DFT results

When a neutral Pt-on-Ru antisite (site 2 of 4) in Ti2Ru4PtAl3 [R3m] (30-atom cell, from the pure elements) is calculated with OFR2 (remark: doubtful: it includes the strain energy of another functional's geometry), the energy of formation is -0.95 eV.
We ran HISS on tetragonal ordered Sr₀.₅Ca₁.₅Zn [P4mm] and found that its calculated band-gap energy is 0.00 eV.
We ran hybrid DFT (HSE06) on a neutral Se vacancy in Rb2SeF4Br2 [I4/mmm] (36-atom cell) (remark: doubtful) and found that its calculated max. energy gap near EF is 2.495 eV and its calculated HOMO-LUMO energy gap ΔEHL is 2.495 eV.
We ran DFT (r2SCAN) on a neutral Li interstitial (Liᵢ) in cubic magnesium monosulfide (MgS) [F4̄3m] (periodic cell with 54 atoms) and found that its calculated max. energy gap near EF is 4.104 eV and its calculated HOMO-LUMO energy gap ΔEHL is 0.000 eV.
When the (100) surface of MgSc2Sn2 [P4/mbm] (7.4 Å film) is calculated with DFT (LDA), the work function Φ is 3.64 eV.
When a neutral Xe interstitial (Xeᵢ) in tetragonal ordered Hf₀.₅Zr₀.₅GeAs [P4mm] (24-atom simulation cell, with respect to the elemental phases) is calculated with DFT-PBEsol, the energy of formation is 8.20 eV.
When Cd incorporated on the Ag sublattice (Cd_{Ag}) in tetragonal intermetallic Ca₂AgAl₇ [P4̄m2] (1 out of 4) is calculated with DFT-PBEsol, the near-Fermi-level density of states (DOS, window half-width ≈ 0.4 eV) is 0.258 states/eV per atom.
We ran rev-vdW-DF2 on a neutral missing S atom (v_{S}) (site 1 of 4) in rhombohedral GeSb₂S₄ [R3m] (periodic cell with 28 atoms) (remark: doubtful: the cell, or its vacuum, may be too small for this result) and found that its average outward displacement of the defect's nearest neighbors is 0.094 Å and its maximum host-atom displacement Δr_max is 0.898 Å.
When Ru incorporated on the Mg sublattice (Ru_{Mg}) in wolframite-type magnesium molybdate [P2/c] (1 out of 4) is calculated with DFT (r2SCAN), the calculated max. energy gap near EF is 1.717 eV and the calculated HOMO-LUMO energy gap ΔEHL is 0.645 eV. Experimentally, undoped MgMoO4 (C2/m) has a band gap of 4.97 eV (single crystal, optical absorption edge).
When the (112̄0) facet of trigonal barium copper selenide (BaCu₂Se₂) [P3̄m1] (d_slab = 6.3 Å) is calculated with MS-B86bl, the calculated band-gap energy is 1.27 eV. In experiments on bulk BaCu2Se2 (Pnma), the band gap is 1.8 eV (powder, 295 K, diffuse reflectance).
We ran MACE-MPA-0 (machine-learned potential) on the (110) surface of Mn5Co2 [C2/c] (7.9 Å film) and found that its γ_surf is 2.77 J m⁻².
We ran DFT (LDA) on Sn incorporated on the As sublattice (Sn_{As}) (site 4 of 6) in trigonal InAl₄BAs₆ [P3m1] (1 out of 24) (remark: doubtful: it includes the strain energy of another functional's geometry) and found that its substitutional energy is 1.93 eV.
We ran HSE06@PBE on the (10-10) surface of ZnTe [P63mc] (11.1 Å film) and found that its CBM depth below vacuum is 3.49 eV. Experimentally, ZnTe (F-43m) has an electron affinity of 3.5 eV (300 K).
We ran r2SCAN+D3(BJ) on a rock-salt scandium monoselenide(110) slab [Fm3̄m] (d_slab = 3.8 Å) and found that its γ_surf is 1.06 J m⁻².
We ran SOGGA on a neutral missing Nb atom (v_{Nb}) in orthorhombic ordered Ta₀.₅Nb₀.₅W [Pmmm] (periodic cell with 32 atoms) and found that its near-Fermi-level density of states (DOS, window half-width ≈ 0.4 eV) is 0.743 states/eV per atom.
We ran DFT (r2SCAN) on a neutral missing Zr atom (v_{Zr}) (next to 2 In and 10 Zr) in cubic intermetallic Zr₇In [Fm3̄m] (periodic cell with 32 atoms) and found that its average outward displacement of the defect's nearest neighbors is 0.013 Å and its maximum host-atom displacement Δr_max is 0.079 Å.
We ran DFT (r2SCAN) on trigonal YScCSe [P3̄m1] and found that its near-Fermi-level density of states (DOS, window half-width ≈ 0.4 eV) is 0.059 states/eV per atom.
When cubic intermetallic IrRhZnAl [F4̄3m] is calculated with optB88-vdW, the elastic tensor component C44 is 107.4 GPa, the Poisson's ratio from the Hill-averaged bulk and shear moduli is 0.291, the longitudinal sound speed in the polycrystalline material is 5.310 km s⁻¹, the isotropic aggregate VS is 2.885 km s⁻¹ and the Debye temperature ΘD from the average sound velocity is 399.3 K.
When a neutral Mo-on-In antisite in Mo3InS3 [P63/m] (28-atom cell) is calculated with DFT (r2SCAN), the calculated HOMO-LUMO energy gap ΔEHL is 0.175 eV.
We ran BLYP on hexagonal rubidium sodium phosphide (Rb₂NaP) [P6₃/mmc] (remark: doubtful: the gap is so narrow that the bands may be inverted) and found that its directional harmonic mean hole mass ⟨1/mh*⟩⁻¹ is 0.990 m₀.
We ran TM on a neutral missing Pd atom (v_{Pd}) (next to 8 Pd and 4 Sr) in tetragonal intermetallic SrTiPd₆ [P4/mmm] (32-atom simulation cell, with respect to the elemental phases) (remark: doubtful: it includes the strain energy of another functional's geometry) and found that its energy of formation is 0.70 eV.
When Nb2WGe2 [P4/mbm] is calculated with vdW-DF3-opt1, the average volume per atom is 16.0 Å^3/atom.
When tetragonal magnesium silver iodide (MgAg₂I₄) [I4̄2m] is calculated with DFT (r2SCAN), the E_f is -0.82 eV atom⁻¹.
We ran DFT (r2SCAN) on tetragonal ordered Hf₀.₅Ti₁.₅Pt₉In [I4mm] and found that its density ρ is 17.98 g/cc, its average nearest-neighbour interatomic distance is 2.744 Å, its a-axis lattice constant is 5.612 Å, its lattice constant c is 23.82 Å, its average distance from Ti to its 12 nearest neighbors is 2.775 Å and its average distance from Hf to its 12 nearest neighbors is 2.800 Å.
When rhombohedral In₄AlN₃P₂ [R3m] is calculated with PET-OMat-S (machine-learned potential), the E_f is -0.07 eV atom⁻¹.
We ran DFT-PBEsol on In substituting for Hf in Gd2Hf2O7 [Fd-3m] (1 in 8) and found that its a-axis lattice constant is 10.49 Å, its ⟨dNN⟩ (dopant site, 6-fold coordination) is 2.142 Å and its change in average atomic volume is 0.234 %.
We ran hybrid DFT (HSE06) on the (110) surface of Ag2GeSbS4 [Pmn21] (10.3 Å film) and found that its calculated band-gap energy is 2.13 eV.
We ran DFT (r2SCAN) on Hg substituting for Mg in MgRh2Si [P4/mmm] (1 in 8) and found that its near-Fermi-level density of states (DOS, window half-width ≈ 0.4 eV) is 0.293 states/eV per atom.
We ran DFT-PBEsol on BaCuAsS4 [I-4] and found that its E_f is -0.73 eV atom⁻¹.
When an orthorhombic ordered MgS₀.₂Se₀.₈(010) slab [Immm] (d_slab = 5.4 Å) is calculated with rVV10 (remark: doubtful: it includes the strain energy of another functional's geometry), the γ_surf is 0.43 J m⁻².
We ran TASK on C substituting for O in akimotoite (MgSiO3) [R-3] (1 in 42) (remark: doubtful) and found that its calculated max. energy gap near EF is 3.769 eV. As measured, undoped MgSiO3 (enstatite, Pbca) has a band gap of 8.8 eV (300 K, normal-incidence specular reflectance).
We ran DFT-PBEsol on N incorporated on the O sublattice (N_{O}) (site 6 of 7) in rhombohedral K₃Na₃Nb₈P₅O₃₅ [R32] (1 out of 35) and found that its near-Fermi-level density of states (DOS, window half-width ≈ 0.4 eV) is 0.000 states/eV per atom.